First-principles data

At the r²SCAN level, tetragonal CuAlSiSe$_{4}$ (I$\bar{4}$) (temperature: 300) shows a lattice thermal conductivity κ$_{L}$ in the c direction at 300 K from the phonon BTE with the r2SCAN functional of 7.21 W/(m K).

According to r2SCAN+rVV10, cubic ZrSb (P2$_{1}$3) has a mean atomic volume of 23 Å³ per atom.

At the derived from AMSET without the carriers' screening of phonons (r2SCAN's bands fitted to HSE06's, with spin-orbit coupling), and from the phonons' Boltzmann equation (r2SCAN+rVV10) level, Na5InS4 (P21/m) shows an n-type zT_max at 600 K with κ$_{lat}$ extrapolated from 300 K of 0.135.

According to phonons alone in r2SCAN, at 300 K, monoclinic BaCdIn (C2/m) has an electron λ$_{mfp}$ (300 K, r2SCAN) of 4.2 nm.

At the phonons alone in r2SCAN, at 300 K level, hexagonal SmNbB$_{4}$ (P6/mmm) shows an electron mean free path λ at 300 K (r2SCAN, with any SOC correction) of 25.9 nm and a phonon contribution to the electrical resistivity at 300 K at the r2SCAN level, with any spin-orbit coupling (SOC) correction included of 8.35 μΩ-cm.

At the r2SCAN with independent particles and HSE06's gap level, double perovskite Sr$_{2}$AlTaO$_{6}$ shows a reciprocal dispersive power of 40.2, a spread in the absorption edge across light polarizations of 0.00 eV, a high-frequency dielectric constant ε$_{∞}$ in the independent-particle approximation of 3.89, a photovoltaic efficiency limit for an absorber thickness of 500 nm of 0.0 % and a linear absorption coefficient at a wavelength of 589 nm of 0.00 per μm.

At the HSE06 level, orthorhombic Hf$_{3}$O$_{3}$N$_{2}$ (Cmcm) shows a formation energy per atom of -2.8 eV atom⁻¹.

At the G0W0 from r2SCAN level, monoclinic ZrSnF$_{6}$ (P2/c) shows an onset of fast impact ionization (II) by conduction electrons in one-shot GW of 8.75 eV, a one-shot GW band gap adopted for the impact-ionization rate calculation of 6.72 eV, a fast impact ionisation onset E$_{onset}$ for holes (G₀W₀) of 20.2 eV and a G0W0 electron lifetime at 15 eV above the CBM of 1.62 fs.

According to r²SCAN, orthorhombic BaY$_{2}$S$_{4}$ (Pnma) has a r2SCAN phonon thermal conductivity in the a direction at 300 K from Boltzmann transport theory of 2.34 W/(m K), a lattice thermal cond. κ$_{latt}$ ∥ b (T = 300 K, r2SCAN, Boltzmann eq.) of 4.77 W/(m K), a lattice thermal conductivity κ$_{L}$ in the c direction at 300 K from the phonon BTE with the r2SCAN functional of 2.31 W/(m K), a phonon mean free path at 50% cumulative lattice thermal conductivity at 300 K (BTE, r2SCAN) of 40.8 nm, an isotopically pure average lattice thermal conductivity at 300 K (r2SCAN, BTE) of 3.16 W/(m K) and a four-phonon contribution to the total scattering rate of heat-carrying phonons at 300 K (BTE, r2SCAN) of 4.3 %.

According to r2SCAN+U+rVV10, cubic BaMn$_{4}$Cl$_{12}$ (Im$\bar{3}$) has a bulk modulus of 30 GPa.

At the r²SCAN level, orthorhombic Bi$_{2}$MgO$_{5}$ (Pbca) shows an elastic shear modulus of 47 GPa and an elastic modulus (E) of 123 GPa.

According to r²SCAN, Cu2ZnSiTe2Se2 (C2) has a magnetic moment per atom of 0.0 Bohr magnetons per atom.

According to r²SCAN, tetragonal ZrVGe (I4/mmm) has a magnetic moment per atom of 0.0 Bohr magnetons per atom.

According to r2SCAN's bands fitted to HSE06's (with spin-orbit coupling), orthorhombic Li$_{2}$CdGeS$_{4}$ (Pmn2$_{1}$) (temperature: 300, bands: hse06, carriers: holes, doping: 19) has an E$_{g}$ used (HSE06+SOC) of 3.45 eV.

According to r2SCAN, at 300 K with vibrations, tetragonal SrBe$_{2}$N$_{2}$ (I4/mcm) has a r2SCAN volume at 300 K including vibrational effects of 12.04 Å³ per atom. Experimentally, it has a volume of 11.93 Å³/atom (diffraction).

At the r2SCAN+U level, ScV2O6 (Cm) shows a mean atomic volume of 11 Å³ per atom.